| Formula | Symmetry | System | observed | Method | Remark | Result |
|---|---|---|---|---|---|---|
| GaVGe2 | R3m | at 2 GPa | - | PBE+D3(BJ) | - | dilatation ΔV/V -2.169 % |
| trigonal ordered Sn0.125Ge0.625Si0.25 | P3m1 | P3m1 order with 20% unlike pairs | - | AM05 | - | cell volume per atom 23.6 Å³/atom |
| tetragonal Ge5As3 | P4/mmm | P4/mmm order with 42% unlike pairs | - | PET-OMAD-S (machine-learned potential) | - | cell volume per atom 19.1 Å³/atom |
| scheelite HfGeO4 | - | at 20 GPa | HfGeO4 (scheelite, I41/a) at ambient pressure: a = 4.862 Å (X-ray diffraction) | r2SCAN | - | a 4.750 Å; c lattice constant 10.16 Å; D_calc 9.130 g/cm³; mean NN distance 1.803 Å; smallest first-neighbour distance of hafnium 2.085 Å; longest Hf–neighbour distance in the first coordination sphere 2.175 Å |
| hexagonal VN (vanadium nitride) | P63/mmc | - | VN (Fm-3m): density 6 g/cm³ | PBE | - | a 2.751 Å; c lattice constant 10.59 Å; D_calc 6.215 g/cm³; mean NN distance 2.064 Å; smallest first-neighbour distance of vanadium 2.060 Å; longest V–neighbour distance in the first coordination sphere 2.076 Å |
| SiGe | P63/mmc | - | - | LDA | - | ΔH_f 0.35 eV atom⁻¹ |
| Sc3InYN5 | I4mm | - | - | PBEsol | - | ΔH_f -1.54 eV atom⁻¹ |
| orthorhombic ordered W0.75Mo0.25Se2 | Pmm2 | +0.8% uniaxial strain along [100] | - | rev-vdW-DF2 | - | computed band gap 0.87 eV |
| rhombohedral LiMnPO4 | R-3 | - | - | PBE | not the ground state | computed band gap 1.82 eV |
| gamma′-Ni2Fe2N | - | - | - | PBE | - | electronic density of states near the Fermi level (within about 0.2 eV) 0.963 states/eV per atom; near-E_F spin polarization -59.48 %; max. atomic spin moment m_s 2.387 μ_B |
| trigonal ordered Zr0.5Ti0.5S2 | P-3m1 | -1.2% biaxial strain in the (0001) plane | - | MACE-MPA-0+D3(BJ) (machine-learned potential) | without LO-TO splitting | highest Γ-point phonon frequency 354 1/cm |
| LuTaO4 | P-4m2 | - | - | HSEsol | - | computed band gap 3.79 eV |
| trigonal TaWMo2N4 (tantalum tungsten molybdenum nitride) | P3m1 | - | - | PET-OMat-S (machine-learned potential) | - | cell volume per atom 10.3 Å³/atom |
| orthorhombic IrPdGe2 (iridium palladium germanide) | Pmc21 | - | - | PET-OMAD-S (machine-learned potential) | - | bulk modulus B_0 154 GPa |
| paraelectric LiNbO3 | - | -1.5% biaxial strain in the (0001) plane | unstrained LiNbO3 (R-3c): volume 10.29 Å³/atom (diffraction) | PET-OMat-S (machine-learned potential) | - | cell volume per atom 10.9 Å³/atom |
| orthorhombic Mg5S3SeTe | Imm2 | - | - | r2SCAN | - | D_calc 2.792 g/cm³; mean NN distance 2.517 Å; a 4.177 Å; cell length b 4.178 Å; c lattice constant 28.91 Å; mean distance d_avg of the 4 nearest atoms from the Mg site 2.544 Å |